WN (space group P63mc) / GGA-PBEsol / electronic DOS in a window of about ±0.4 eV centered on the Fermi energy 0.650 states/eV per atom
CdHgTe2, (11-20) film, about 7 Å thick ({110} on the underlying cubic axes), with S for the outermost Te / GGA-PBEsol / VBM depth below vacuum 5.6 eV
FeCo2Si6 (space group P-3m1), (10-10) surface, t_film = 13.0 Å / PET-OMat-S (machine-learned potential) / γ_surf 1.7 J m⁻²
rhombohedral LaGaO3, neutral Ga-on-La antisite, 30 atoms/cell / HSE06@PBE / calculated largest spacing between adjacent energy levels near the Fermi level 3.665 eV / calculated highest occupied to lowest unoccupied eigenvalue gap 3.665 eV [experiment: undoped LaGaO3 (Pnma): band gap = 4.4 eV]
Zn4Sn2SiGeO12 (space group R3) / rigid-ion Morse (force field) / C44 96.32 GPa / maximum phonon frequency at Γ (simulation cell) 851.9 cm-1 / νH 0.295 / longitudinal sound velocity vl (polycrystalline) 7.310 km s⁻¹ / aggregate shear-wave velocity VS 3.944 km s⁻¹ / Debye temperature from elastic constants 607.6 K
body-centered tetragonal In / GGA-PBE / density 7.034 g/cm^3 [experiment: density = 7.29 g/cm³ (distorted cubic close-packed, 298 K)]
Ba2SnTiO6 (space group Fm-3m), Sb replacing Ti, substitution level 1/4 / GGA-PBEsol / a 8.183 angstrom / average bond length at the dopant site (6 nearest neighbors) 2.043 angstrom / ΔV/V (per-atom volumes) 2.471 %
CuInSe2 (space group P-4m2) / PET-MAD-S 1.6 (machine-learned potential) / average volume per atom 25 A^3/atom [experiment: CuInSe2 (I-42d): volume = 24.30 Å³/atom (293 K, diffraction)]
Ta (space group Im-3m), (110) surface, t_film = 11.6 Å / RPBE / work function Φ 4.8 eV [experiment: work function = 4.8 eV (bcc, single crystal, (110) face, thermionic emission)]
Bi3SbSeTe5 (space group Cm), sheet, 1 layer / r²SCAN+rVV10 / formation energy from the elements -0.2 eV atom⁻¹
ordered Ga0.25Al0.75N (space group P-43m), neutral vacancy on the Ga sublattice, 32-atom supercell, elemental reference states / GGA-PBE (remark: doubtful: it includes the strain energy of another functional's geometry) / defect formation energy 7.1 eV
ScInGa2O6 (space group R3) / GGA-PBEsol / formation energy from the elements -2.3 eV atom⁻¹
AlB2-type VB2 (space group P6/mmm), (11-20) surface, 9.0 Å film / GGA-PBE / work function Φ 5.2 eV [experiment: VB2 (P6/mmm): work function = 3.88 eV (probably effective work function, thermionic emission)]
Mg2SnBr6 (space group C2/m), sheet, 1L nanosheet / TPSS (remark: doubtful: it includes the strain energy of another functional's geometry) / formation energy from the elements -1.4 eV atom⁻¹
Re2MoO9 (space group Cmmm), neutral vacancy on the O sublattice (site 3 of 4), 24 atoms/cell / BLYP (remark: doubtful) / electronic DOS in a window of about ±0.4 eV centered on the Fermi energy 0.385 states/eV per atom
PtTe (space group R-3m), (11-20) surface, t_film = 7.9 Å / PW91 (remark: doubtful: it includes the strain energy of another functional's geometry) / γ_surf 0.8 J m⁻²
Zr3Ga2 (space group P4/mbm), (100) surface, t_film = 7.3 Å / DFT-LDA / electronic DOS in a window of about ±0.2 eV centered on the Fermi energy 1.431 states/eV per atom
GeSnSi4N8 (space group P1), Ga substituting for Si (site 4 of 4), 1 in 8 / GGA-PBEsol / total spin moment ms of the cell 0.999 Bohr magnetons / maximum local spin moment 0.119 Bohr magnetons
B2 MgSc, (110) surface, t_film = 10.1 Å / RPBE / N(EF) 1.694 states/eV per atom
AgCuAl (space group Imm2), neutral vacancy on the Cu sublattice, 27-atom supercell, elemental reference states / r²SCAN (remark: doubtful: it includes the strain energy of another functional's geometry) / defect formation energy 0.4 eV
Hf (space group Fm-3m) / GGA-PBEsol / a 4.425 angstrom / density 13.69 g/cm^3 / average nearest-neighbor distance ⟨dNN⟩ 3.129 angstrom / separation of the closest pair of atoms 3.129 angstrom [experiment: Hf (hexagonal, P63/mmc): density = 13.31 g/cm³ (298 K)]
ordered W0.25Mo0.75N (space group P-6m2), O replacing N (next to 3 Mo and 3 W), substitution level 1/16 / GGA-PBE / electronic DOS in a window of about ±0.4 eV centered on the Fermi energy 0.422 states/eV per atom
cubic PdSe2, S replacing Se, substitution level 1/16 / GGA-PBEsol / electronic DOS in a window of about ±0.4 eV centered on the Fermi energy 0.574 states/eV per atom
ordered NbMo1.5W0.5 (space group P3m1) / PET-MAD-S 1.6 (machine-learned potential) / Hill shear modulus 78.15 GPa / E_VRH 203.5 GPa / maximum phonon frequency at Γ (simulation cell) 226.7 cm-1 / excess enthalpy over a mechanical mixture of P-3m1 NbMo2 and P-3m1 NbW2 2.893 meV/atom
BeCl2 (space group P-3m1), sheet, 3 layers / HSE / calculated smallest direct gap 7.717 eV
Ga3P2Sb (space group P3m1), (11-20) surface, t_film = 4.0 Å / HSE / VBM depth below vacuum 5.7 eV
ordered Mo0.5W0.5Si2 (space group Cmmm) / GGA-PBEsol (remark: without LO-TO splitting) / highest Γ-point phonon frequency 441 cm-1
YAl3Ga2N6 (space group Pmm2) / GGA-PBE / average volume per atom 10 A^3/atom
LiAg3Mg2C4O12 (space group P1) / GGA-PBEsol / electron effective mass m* 0.72 m0
ordered Sc0.5In0.5N (space group C2/m), (010) surface, t_film = 8.1 Å / r²SCAN / γ_surf 2.4 J m⁻²
Au3Y3Se5S (space group R3) / GGA-PBE (remark: doubtful) / Hill shear modulus 10.88 GPa / E_VRH 29.65 GPa / νH 0.362 / longitudinal sound velocity vl (polycrystalline) 2.780 km s⁻¹ / aggregate shear-wave velocity VS 1.292 km s⁻¹ / Debye temperature from elastic constants 143.9 K
Ge3C (space group P-3m1), Sb replacing Ge (next to 4 Ge), substitution level 1/24 / DFT-LDA / electronic DOS in a window of about ±0.4 eV centered on the Fermi energy 0.193 states/eV per atom